DFT results

Zr3Ti3GaSb2 (P-62m), Bi substituting for Sb, 1 in 6 | DFT (r2SCAN) | N(E) within ~0.4 eV of EF 0.498 states/eV per atom
Y6RuI10 (P-1), neutral O interstitial, 34-atom cell | DFT (LDA) | net magnetic moment of the simulation cell (spin only) 0.008 Bohr magnetons | largest on-site spin moment 0.270 Bohr magnetons
B4As3P (P-43m, #215) | DFT (r2SCAN) | empirical Vickers hardness estimate 21.93 GPa | speed of sound (longitudinal, polycrystalline) 8.527 km/s | aggregate shear-wave velocity VS 5.550 km/s | θD from the mean sound velocity 767.4 K
LaPt4Au8 (I4/mmm, #139), Ag substitutional on Pt, 25% Ag-doped | HSE03 | N(E) within ~0.4 eV of EF 0.273 states/eV per atom
Pb4CdSeS2Te2 (C2/m, #12) | hybrid DFT (HSE06) | mean atomic volume 29 Å3/atom
YAgS2 (P-42_1m, #113), neutral Y vacancy, 32 atoms per supercell | DFT (r2SCAN) (remark: doubtful: the moment doesn't fit the electron count, so bands are partly filled on this k-mesh) | net magnetic moment of the simulation cell (spin only) 2.219 Bohr magnetons | largest on-site spin moment 0.165 Bohr magnetons
LiCaCoH6(110) surface (F-43m, #216), t_film = 7.1 Å | DFT (r2SCAN) | electron affinity 2.8 eV
HfP2O6ClF (P3m1) | rev-vdW-DF2 | theoretical VBM–CBM gap 4.9 eV
Co2B (I4/mcm, #140), P substitutional on B, 25% P-doped | r2SCAN+rVV10 | N(E) within ~0.4 eV of EF 0.756 states/eV per atom | spin polarization near EF -65.06 % | net magnetic moment of the simulation cell (spin only) 9.733 Bohr magnetons | largest on-site spin moment 1.323 Bohr magnetons
Sn4PSe3 (I4/mmm, #139) | DFT-PBEsol (remark: without LO-TO splitting) | highest Γ-point phonon frequency 217 cm^-1
Ti3GaC (C2/m, #12) | OFR2 (remark: doubtful: it includes the strain energy of another functional's geometry) | E_f -0.7 eV per atom
Cd2Hg3ZnSe6 (P3m1, #156), neutral Hg vacancy (site 2 of 3), 36 atoms per supercell | DFT (r2SCAN) | average outward displacement of the defect's nearest neighbors -0.239 angstrom | largest displacement magnitude among host-lattice atoms 0.273 angstrom
Pd2NiAu(110) surface (P4/mmm, #123), t_film = 7.9 Å | GAM | net spin moment 0.4 Bohr magnetons per atom
BaRhIn2, (001) thin film, t ≈ 8 Å, outermost In atoms replaced with Ga | DFT (LDA) | work function φ 3.8 eV
Fe2Pt2Ni3 (I4/mmm) | PET-OMat-S (machine-learned potential) | G_Hill 59.79 GPa | Young's modulus (Voigt–Reuss–Hill average) 161.3 GPa | C11 307.4 GPa | C12 90.09 GPa | C13 148.5 GPa | C33 216.3 GPa
V5W4Ru, (101) film, about 9 Å thick ({510} on the underlying cubic axes), with Ta for the outermost V | HISS | theoretical VBM–CBM gap 0.0 eV
MgYNiCu(110) surface (F-43m, #216), t_film = 6.9 Å | r2SCAN+rVV10 | theoretical VBM–CBM gap 0.0 eV
MgCuMn3O8 (C2/m, #12), Bi substitutional on Mn (site 1 of 2), 1/6 substitution | DFT-PBEsol (remark: doubtful) | a-axis lattice constant 10.63 angstrom | unit cell dimension b 5.694 angstrom | lattice constant c 6.041 angstrom | avg. dopant–NN distance (6 neighbors) 2.387 angstrom | atomic volume change ΔΩ/Ω0 12.39 %
Sn2OF5 (C2/m, #12), Se substitutional on O, 1/4 substitution | SOGGA (remark: doubtful: it includes the strain energy of another functional's geometry) | energy of substitution 3.4 eV
La4YSe5 (I4/mmm), (110) surface, 8.9 Å film | r2SCAN+rVV10 | work function φ 2.3 eV
Li2RhGa (F-43m) | DFT (r2SCAN) | mean atomic volume 13 Å3/atom [experiment: volume 13.72 Å³/atom (diffraction)]
RhTaO4(001) surface (P2/c, #13), t_film = 5.1 Å | r2SCAN+rVV10 | surface energy σ 1.9 J m-2
MgPt5Ag2(100) surface (I4/mmm, #139), t_film = 7.9 Å | DFT (r2SCAN) | average nearest-neighbor distance 2.727 angstrom | geometric slab thickness excluding atomic radii 6.183 angstrom | closest atom–atom distance 2.679 angstrom
LaY2B6 (R-3m, #166) | DFT-PBEsol | speed of sound (longitudinal, polycrystalline) 7.148 km/s | aggregate shear-wave velocity VS 4.396 km/s | θD from the mean sound velocity 623.0 K
TaRhNi2 (P4/mmm) | hybrid DFT (HSE06) | N(E) within ~0.4 eV of EF 0.304 states/eV per atom
Pb4Sn2S5Se (Pm, #6), As substitutional on S (site 1 of 5), 1/20 substitution | rVV10 | a-axis lattice constant 6.100 angstrom | unit cell dimension b 4.251 angstrom | lattice constant c 12.73 angstrom | avg. dopant–NN distance (6 neighbors) 2.987 angstrom | atomic volume change ΔΩ/Ω0 0.316 %
Zr2Si (I4/mcm, #140), Na substitutional on Si, 6.25% Na-doped | DFT (LDA) | N(E) within ~0.4 eV of EF 0.665 states/eV per atom
MgCd3Ti4N8 (P1, #1) | PET-OMat-S+D3(BJ) (machine-learned potential) | G_Hill 46.50 GPa | Young's modulus (Voigt–Reuss–Hill average) 125.9 GPa | Γ-point frequency of the computational cell's topmost phonon branch 783.0 cm^-1 | Hill-averaged Poisson ratio 0.353 | speed of sound (longitudinal, polycrystalline) 6.335 km/s | aggregate shear-wave velocity VS 3.015 km/s
Cd4HgSeTe4(100) surface (Imm2, #44), t_film = 4.5 Å | r2SCAN+SOC (remark: doubtful: it includes the strain energy of another functional's geometry) | surface energy σ 0.2 J m-2
Hf2MoPt (Fm-3m), Zr substituting for Hf, 25% Zr | DFT (r2SCAN) | N(E) within ~0.4 eV of EF 0.393 states/eV per atom
Ta2Ir2Au (P4/mbm, #127), neutral Ir antisite on the Ta site, 30-atom cell, chemical potentials of the pure elements | PET-MAD-S 1.6 (machine-learned potential) | energy of formation 1.0 eV
MnPdO4 (C2/m, #12), isolated sheet, 2L | mTASK (remark: not the ground state) | largest on-site spin moment 3.288 Bohr magnetons